Calculated properties

Crystal  Symmetry  System  lab value  Theory  Result
Sr2HfNbO6  P4/mmm  -  -  PBEsol+U  calculated band-gap energy 0.00 eV
Ga2TiScO6  R3, No. 146  on the lattice of ScAlGa2O6  -  DFT (PBE)  N(E) within ~0.2 eV of EF 0.455 states/eV per atom; spin polarization ratio near the Fermi energy 99.85 %; maximum site-projected spin moment 0.825 Bohr magnetons
wurtzite cadmium selenide  -  -  volume = 28.05 Å³/atom (diffraction)  SevenNet-0+D3(BJ) (machine-learned potential)  average volume per atom 28.8 Å³ per atom
B1 strontium telluride  -  -1.2% biaxial strain in the (111) plane  unstrained SrTe (Fm-3m): refractive index = 2.408 (at 589 nm)  PBE+D3  relative permittivity εr (electronic contribution, averaged over directions) 6.182; polarization-averaged long-wavelength refractive index 2.486; extraordinary minus ordinary refractive index 0.007